First-principles data

Crystal  Symmetry  System  Method  Remark  Result  measured
gamma-CuTi  P4/nmm, #129  -  r2SCAN meta-GGA  -  density of states within about 0.2 eV of the Fermi level 0.578 states/eV per atom; mean Fermi velocity 3.746 10⁵ m/s  -
C$_{3}$HfTa$_{2}$  P-3m1, #164  -  r2SCAN meta-GGA  -  lattice constant a 3.196 Å; lattice constant c 7.818 Å; density 13.84 g/cm³; mean distance to the nearest neighbour 2.250 Å  -
CoO$_{2}$Zn  Cm, #8  -  r2SCAN meta-GGA  -  largest spin moment on one atom 2.512 μB  -
In2GaPAs2  P3m1  -  PBE+D3(BJ)  -  volume 25.7 Å³/atom  -
AuO$_{2}$  Fd-3m, #227  -  vdW-DF2  doubtful  density of states within about 0.4 eV of the Fermi level 1.017 states/eV per atom  -
MgO$_{3}$Si  Cm, #8  -  DFT (PBE)  -  mean electron effective mass 0.43 m_e  -
CuO  P6$_{3}$mc, #186  -  SevenNet-0 (machine-learned potential)  -  shear modulus (Hill average) 16.63 GPa; Young's modulus (Hill average) 47.78 GPa; elastic constant C11 146.4 GPa; elastic constant C12 113.1 GPa; elastic constant C13 110.7 GPa; elastic constant C33 160.6 GPa  CuO (C2/c): shear modulus = 47 GPa (polycrystal, measured elastic data extrapolated to full density), Young's modulus = 125 GPa (polycrystal, measured elastic data extrapolated to full density)
EuPbTi2O6  P4/mmm  -  DFT (PBEsol)  -  volume 11.9 Å³/atom  -
GaAlSb2  P3m1  -  PW91  -  volume 30.3 Å³/atom  -
Ga$_{2}$NP  P-6m2, #187  -  rev-vdW-DF2  doubtful  density of states within about 0.2 eV of the Fermi level 0.084 states/eV per atom  -
ReSSe  -  2D sheet  DFT (PBEsol)  -  lattice constant a 3.070 Å; mean distance to the nearest neighbour 2.431 Å; height between the outermost atoms 3.436 Å  -
ClScTe  -  2D sheet, ε = +2% along the shortest lattice translation, zero transverse strain  PET-OMAD-S (machine-learned potential)  -  energy relative to the unstrained cell 0.802 meV/atom; uniaxial stress, positive in tension 0.281 N/m  -